Simulation summary

formula; symmetry; case; functional; mean atomic volume [Å^3/atom]; lab value
Al3B3P4As2; P3m1; -; r2SCAN-L; 17; -
Hf2Ti2CN3; P-3m1; -; hybrid DFT (HSE06); 11; -
indium(III) sulfide (In2S3); R-3; -; DFT (PBEsol); 23; In2S3 (R-3c): volume = 21.83 Å³/atom (diffraction)
NaAg2BiBr3Cl3; P1; -; DFT-LDA; 26; -
CsRbIn2I6; Cm; -; PET-OMAD-S+D3(BJ) (machine-learned potential); 44; -
K2CaZnF6; Fm-3m; -; PBEsol+D3; 15; -
Heusler MnCo2Si; Fm-3m; -; MACE-MPA-0 (machine-learned potential); 11; volume = 11.09 Å³/atom (diffraction)
Co2RuSi2; I4/mmm; -; DFT (r2SCAN); 12; -
Sr3Bi2O8; R-3m; -; PET-OMAD-S (machine-learned potential); 17; -
SrZrO3; R-3; -; rigid-ion Morse (force field); 15; SrZrO3 (Pnma): volume = 13.79 Å³/atom (diffraction)
lutetium sulfide (Lu2S3); Pnma; -; HSE06+D3(BJ); 20; -
zinc-blende InSb; F-43m; +3% biaxial strain in the (111) plane; PET-OMat-S (machine-learned potential); 38; unstrained InSb (F-43m): volume = 33.85 Å³/atom (diffraction)
LaNiZnGe; R3m; -; DFT (PBEsol); 19; -
In4NP2As; P-4m2; -; LAK; 24; -
Sr2PdAuN; P4/mmm; -; hybrid DFT (HSE06); 23; -
beryllium oxide (BeO); F-43m; -; DFT (r2SCAN); 7; BeO (P63mc): volume = 6.90 Å³/atom (diffraction)
Nb2RhNiCu2Al2; P-4m2; -; SG4; 14; -
SrPdH6; R-3m; -0.75% uniaxial strain along [0001]; MACE-MPA-0 (machine-learned potential); 10; -
RbIn4I5; I4/m; +0.75% biaxial strain in the (001) plane; DFT-LDA; 40; -
SrCoO6Br; P312; -0.5% uniaxial strain along [0001]; DFT (r2SCAN); 12; -
Y4PbGe7; Cm; -; DFT (PBEsol); 22; -
Ba2Cd2Au4ZnAg; C222; -; r2SCAN+SOC; 25; -
ordered AlP0.6As0.4; R3m; -; DFT-LDA; 21; -
Mg3ZnSeTe3; Pm; -; hybrid DFT (HSE06); 31; -